First-principles data

(010)-oriented HgSbTeI surface in Cm, monoclinic, thickness t = 8.5 Å
functional: TASK
electron affinity χ: 3.6 eV

Ga₂Cu₂ScMg in P3̄m1, trigonal
functional: HSE06
computed electronic band gap: 0.0 eV

WVNbTa, slab cut parallel to the (110) plane, with a thickness of about 11 Å
functional: SCAN+rVV10
vacuum work function: 4.8 eV

hafnium(III) nitride (HfN), slab cut parallel to the (112̄0) plane, ~8 Å thick, outermost Hf replaced by Zr
functional: HSE12
computed electronic band gap: 0.0 eV

Fe6GaGe in P4/mmm, Si substituting for Ge, 1 in 4
functional: PBEsol+DMFT
highest long-lived on-site d-electron moment in the paramagnetic (PM) phase: 1.782 μ_B
largest unscreened (instantaneous) d-shell local moment: 2.325 μ_B

(101)-oriented RhFeTi₄ surface in P4/mmm, tetragonal, thickness t = 5.7 Å
functional: HSE06
N(E) within ~0.2 eV of E_F: 0.641 states/eV per atom

Ge2SSe in P3m1, neutral Se vacancy (site 3 of 3), 48-atom cell
functional: HISS
computed largest E_g near the Fermi energy: 0.633 eV
computed energy separation between the highest filled and lowest empty states: 0.633 eV
measured: undoped Ge2SSe (alloy, Pnma): band gap = 1.28 eV (optical absorption)

AlGa₅As₆ in P31m, trigonal, neutral Ga vacancy (site 1 of 2), 36-atom cell, chemical potentials of the pure elements
functional: SOGGA
remark: doubtful: it includes the strain energy of another functional's geometry
energy of formation: 3.3 eV

(112̄0)-oriented Ni₂Co₃Fe₂ surface in R3m, rhombohedral, thickness t = 4.9 Å
functional: optPBE-vdW
vacuum work function: 4.5 eV

(100)-oriented Y₃GeC surface in Cmcm, orthorhombic, thickness t = 3.7 Å
functional: r2SCAN
N(E) within ~0.4 eV of E_F: 0.763 states/eV per atom

MgBa₂S₂I₂ in I4/mmm, tetragonal
functional: PBEsol+D3
m_h* (harmonic average over directions): 0.837 m_e
G_VRH: 22.67 GPa
Young's modulus E in the Hill approximation: 57.78 GPa
elastic stiffness constant C11: 82.88 GPa
elastic stiffness constant C12: 30.75 GPa
elastic stiffness constant C13: 21.23 GPa

hexagonal zinc metatitanate, Na replacing Ti, 1/8 substitution
functional: r2SCAN
lattice constant a: 5.104 Å
length of lattice vector c: 13.99 Å
⟨d⟩ from the doped site to its 6 NNs: 2.306 Å
atomic volume change ΔΩ/Ω_0: 2.152 %

B-V2O5 in C2/c, Pt substituting for V, 8.33% Pt
functional: HSE06
remark: doubtful
computed largest E_g near the Fermi energy: 1.443 eV
measured: undoped V2O5 (Pmmn): band gap = 2.2 eV (indirect)

TiCoAl in Cmcm
functional: PBEsol
E_f: -0.5 eV atom⁻¹

(101)-oriented VTi₄Ge₃ surface in I4/mcm, tetragonal, thickness t = 8.8 Å
functional: r2SCAN
average nearest-neighbor distance: 2.554 Å
distance between the top and bottom atomic planes of the slab: 7.717 Å
shortest interatomic distance d_min: 2.377 Å

AgCo2GaF8 in Cmmm, Pb substituting for Ag, 1 in 4
functional: PBEsol+DMFT
remark: not the ground state
highest long-lived on-site d-electron moment in the paramagnetic (PM) phase: 2.960 μ_B
largest unscreened (instantaneous) d-shell local moment: 2.968 μ_B